We ran PBE+D3(BJ) on SnSeTe (P63mc, #186) (at p = 1.5 GPa) and found that its a-axis lattice constant is 3.927 angstrom, its lattice constant c is 11.88 angstrom, its theoretical density is 6.811 g/cm^3, its average nearest-neighbour interatomic distance is 2.901 angstrom, its shortest Se–neighbor distance in the first coordination shell is 2.855 angstrom and its first-shell Se bond distance (max.) is 3.195 angstrom.

We ran GFN1-xTB (tight binding) on ordered Si0.5Ge0.5 (P-6m2, #187) (remark: without LO-TO splitting) and found that its maximum zone-center phonon frequency (no LO-TO splitting) is 380 cm-1. Experiment gives Si0.5Ge0.5 (diamond-type random alloy, Fd-3m) a highest zone-centre phonon of 490 cm⁻¹ (film, 300 K, Raman scattering).

When CdHgZn2Te4 (I-4, #82) is calculated with PBE+D3(BJ) (remark: doubtful: it includes the strain energy of another functional's geometry), the ΔH_f is -0.29 eV/atom.

We ran SevenNet-0 (machine-learned potential) on CoPtNi (P3m1, #156) (remark: without LO-TO splitting) and found that its maximum zone-center phonon frequency (no LO-TO splitting) is 260 cm-1.

When SnSi2Ge3 (Imm2, #44) is calculated with SevenNet-0 (machine-learned potential), the V/N is 24.1 Å³/atom.

We ran DFT (PBE) on CoAgZn2 (P4/mmm) (-0.5% biaxial strain in the (001) plane) (remark: doubtful) and found that its DOS near E_F (about ±0.2 eV) is 0.544 states/eV per atom.

When ScHf4N5 (I4/m, #87) (-2% strain applied along the [110] axis) is calculated with SevenNet-l3i5 (machine-learned potential), the strain-induced change in total energy is 4.739 meV/atom and the uniaxial stress (+ tensile, − compressive) is -6.556 GPa.

We ran DFT (PBEsol) on Fe2Co2Ni (I4mm, #107) and found that its V/N is 10.8 Å³/atom.

When Li2FeMn3O8 (R-3m) is calculated with PBE+U, the V/N is 10.5 Å³/atom.

When InGaAlP3 (Imm2, #44) is calculated with DFT (PBEsol), the ΔH_f is -0.37 eV/atom.

When Ag3In3Sn2 (Pmm2, #25) is calculated with DFT (PBEsol), the theoretical density is 8.373 g/cm^3, the average nearest-neighbour interatomic distance is 2.891 angstrom, the a-axis lattice constant is 4.482 angstrom, the unit-cell parameter b is 6.186 angstrom, the lattice constant c is 6.476 angstrom and the mean first-shell distance ⟨R⟩ for the In site is 3.102 angstrom.

We ran CHGNet 0.3.0 (machine-learned potential) on ZrO2 (P42/nmc, #137) (-1% strain applied along the [001] axis) and found that its lowest optical phonon frequency at Γ (imaginary shown as negative) is 45.78 cm-1.

When MgAl2CGe (P3m1) (at 1.5 GPa) is calculated with DFT (PBEsol), the V/N is 15.1 Å³/atom.

When ordered Ga0.75Al0.25N (Pm, #6) is calculated with HSE06@PBE, the calculated minimum direct energy gap is 3.727 eV. In the lab, Ga0.75Al0.25N (alloy, P63mc) shows a band gap of 3.95 eV (film, 106 nm, 300 K, spectroscopic ellipsometry).

When cubic GeTe (Fm-3m, #225) is calculated with DFT-LDA, the V/N is 24.9 Å³/atom. In the lab, it shows a volume of 26.81 Å³/atom (diffraction).

We ran GFN1-xTB (tight binding) on a sheet of WMoS2Se2 (+3.2% uniaxial strain along a shortest lattice vector, other dimensions held) and found that its strain-induced change in total energy is 8.810 meV/atom and its uniaxial stress (tension positive) is 2.736 N/m.

When WTi4C5 (R-3m) is calculated with MACE-MPA-0 (machine-learned potential), the V/N is 10.2 Å³/atom.

When Pb2ZrGeN4 (Cm, #8) is calculated with DFT (PBEsol), the shortest N–neighbor distance in the first coordination shell is 1.838 angstrom and the first-shell N bond distance (max.) is 2.319 angstrom.

When BiSbSe2Te (R3m) is calculated with PET-MAD-S 1.6+D3(BJ) (machine-learned potential), the ΔH_f is -0.28 eV/atom.

When Li3Cr3VO8 (C2/m, #12) is calculated with r2SCAN meta-GGA, the calculated gap between occupied and unoccupied bands at the sampled k-points (may overestimate the band gap, reported as 0 below 0.1 eV) is 0.56 eV.

We ran MACE-MPA-0 (machine-learned potential) on Rb6O2ClI (P4/mmm, #123) and found that its V/N is 34.4 Å³/atom.

We ran PBE+U on Mn3Co9O16 (P-4m2, #115) and found that its largest local magnetic moment (spin contribution) is 4.510 Bohr magnetons.

We ran DFT (PBEsol) on CrTaN2 (Cm, #8) (fixed CrMoN2 cell) and found that its average nearest-neighbour interatomic distance is 1.983 angstrom and its ⟨d⟩ from the Ta site to its 5 NNs is 2.093 angstrom.

When Mn3PtAu2Sb3 (P3m1, #156) is calculated with DFT (PBE), the calculated band gap is 0.00 eV.

When ordered CdSe0.5Te0.5 (P3m1, #156) (under biaxial strain of +0.8% in the (0001) plane) is calculated with HSE06@PBE, the calculated band gap is 0.84 eV.

We ran DFT (PBEsol) on a two-dimensional structure of HfNbSe4 (fixed HfVSe4 cell) and found that its DOS near E_F (about ±0.2 eV) is 0.413 states/eV per atom.

When YAlO3 (R32, #155) (-3% strain along [0001], no Poisson relaxation) is calculated with DFT (PBEsol), the strain-induced change in total energy is 7.802 meV/atom and the uniaxial stress (+ tensile, − compressive) is -7.075 GPa.

When Ti2CoCu (P4/mmm, #123) (under +6.75% shear between [100] and [001]) is calculated with EAM (force field), the strain-induced change in total energy is 18.02 meV/atom and the τ is 5.910 GPa.

When a two-dimensional structure of MoSe2 is calculated with LAK, the ionization potential is 5.56 eV.

We ran DFT (PBEsol) on ordered AlAs0.5Sb0.5 (P-4m2, #115) (+1% strain applied along the [110] axis) (remark: without LO-TO splitting) and found that its maximum zone-center phonon frequency (no LO-TO splitting) is 354 cm-1.

We ran GW (G0W0 from PBE) on YScInN3 (P3m1, #156) and found that its calculated minimum direct energy gap is 2.946 eV.

When Sr2MnSnO6 (I4/m, #87) is calculated with SevenNet-0 (machine-learned potential), the V/N is 12.7 Å³/atom.